[PBEsol] La4BiTe7 (P-4m2, No. 115), neutral La-site vacancy (next to 9 Te), pure-element reservoirs, 24-atom supercell: E_f = 5.52 eV
[r²SCAN] In6AlP5Sb2 (P1, No. 1), Ge substituting for Sb (site 1 of 2), 1 of 4 replaced (remark: doubtful): substitution energy = 0.65 eV
[N12] HfZrAsP(11-20) (R3m, No. 160), 5.5 Å thick film: DOS near EF (about ±0.2 eV) = 0.545 states/eV per atom
[PBEsol] MnRhPtAl(110) (F-43m, No. 216), 4.3 Å thick film: magnetization M = 1.12 μ_B/atom
[r2SCAN+rVV10] Mg3ZnO4(100) (P4/nmm, No. 129), 7.5 Å thick film: E_vac − E_VBM = 4.45 eV
[SCAN+rVV10] alpha-nickel molybdate: maximum spin magnetic moment on a single atom = 1.660 Bohr magnetons [measured: ordered moment = 1.62 μB (for Ni, 1.5 K, neutron powder diffraction)]
[r²SCAN] Ba3In2Bi4 (C2/m), (010) surface, 7.4 Å film: conduction band minimum below the vacuum level = 3.09 eV
[HISS] PtAu5Sn6Sb6 (P1, No. 1), distant dopant pair (remark: doubtful): DOS near EF (about ±0.4 eV) = 0.404 states/eV per atom
[LDA] Pt2AuCuPd4 (I4/mmm) (remark: doubtful: it includes the strain energy of another functional's geometry): Pt2AuCu5–Pt2AuPd5 mixing energy (I4/mmm endmembers as reference) = -0.380 meV/atom
[HSE06] HfSe3, neutral Se vacancy (4-fold site) in a sheet, 32-atom cell (remark: doubtful): WF = 5.42 eV
[PBEsol+SOC] hexagonal β-CuCNS, Ta substituting for Cu, 1 of 8 replaced (remark: doubtful: differences from other cells or methods may come from unequal k-meshes, smearings or other settings): maximum spin magnetic moment on a single atom = 0.706 Bohr magnetons
[HSE06] LaInAl (P31m, No. 157), Ag substituting for In, 1 of 9 replaced: substitution energy = 0.43 eV
[r²SCAN] Co3Pd (I4/mmm), (100) surface, 5.4 Å film: DOS near EF (about ±0.2 eV) = 0.911 states/eV per atom, degree of spin polarisation around EF = -69.85 %, maximum spin magnetic moment on a single atom = 2.144 Bohr magnetons
[mBEEF] Y3Zn2Ga, (110)-oriented film, thickness: approx. 8 Å: DOS near EF (about ±0.2 eV) = 0.735 states/eV per atom
[rMS-RPBEl] Sc2RhZn(110) (Fm-3m, No. 225), 11.5 Å thick film: WF = 3.50 eV
[HSE06] Sc6PtTe2(10-10) (P-62m, No. 189), 20.1 Å thick film: WF = 3.32 eV
[rMS-RPBEl] SrCaAuN (Cmcm, No. 63) (remark: doubtful: it includes the strain energy of another functional's geometry): formation energy per atom = -0.61 eV atom⁻¹
[r²SCAN] Ga6PAs2Sb3 (P3m1), neutral H interstitial, 36-atom cell (remark: doubtful): total magnetic moment per cell = 0.493 Bohr magnetons, maximum spin magnetic moment on a single atom = 0.030 Bohr magnetons
[PBEsol] Zr3TiO8 (P-43m, No. 215): theoretical largest energy gap near the Fermi level = 3.454 eV, theoretical energy gap between occupied and unoccupied states = 3.454 eV
[r2SCAN+rVV10] VNi (P4/nmm, No. 129): DOS near EF (about ±0.4 eV) = 0.852 states/eV per atom
[GAM] V7Ru (Im-3m, No. 229), Nb substituting for vanadium (next to 8 V), 1 of 28 replaced: substitution energy = 0.37 eV
[HSE06] Ag4Hg2Sn2Se7S (Pm): theoretical Eg = 0.54 eV
[r²SCAN] Ruddlesden–Popper NaPrTiO4(100), 3.7 Å thick film: E_vac − E_VBM = 3.35 eV
[vdW-DF-cx] Zr3NiSi3 (C2/m, No. 12), Ge substituting for Si (next to 1 Ni, 1 Si and 7 Zr), Ge doping level: 16.7%: DOS near EF (about ±0.4 eV) = 0.506 states/eV per atom
[HSE06] Ru2NiCuAl2 (P4mm, No. 99), neutral Ni on the Al site (8-fold site), calculated in a cell of 24 atoms: DOS near EF (about ±0.4 eV) = 0.547 states/eV per atom
[WC] WPd4(001) (I4/m, No. 87), 7.6 Å thick film: DOS near EF (about ±0.2 eV) = 0.872 states/eV per atom
[MACE-MPA-0 (machine-learned potential)] Al2SiSe (I-42d, No. 122): volume = 23.5 Å^3/atom
[HSE06] LuVO4 (C2/c), Na substituting for V, 1 in 4: length of lattice vector a = 5.108 Å, lattice parameter c = 11.13 Å, mean dopant-site bond length (CN = 4) = 2.148 Å, atomic volume change ΔΩ/Ω0 = 6.359 %
[EAM (force field)] CuAu3 (P63/mmc): volume = 15.3 Å^3/atom [measured: CuAu3 (Pm-3m): volume = 17.07 Å³/atom (diffraction)]
[r²SCAN] Ga9Al6P3As10Te2 (P1, No. 1), distant dopant pair: theoretical largest energy gap near the Fermi level = 1.426 eV, theoretical energy gap between occupied and unoccupied states = 0.000 eV
[PBEsol] Ca3Pt2Au (Cmmm): volume = 21.1 Å^3/atom
[SevenNet-l3i5 (machine-learned potential)] AuCu4Mg4 (I4/mmm, No. 139): volume = 15.8 Å^3/atom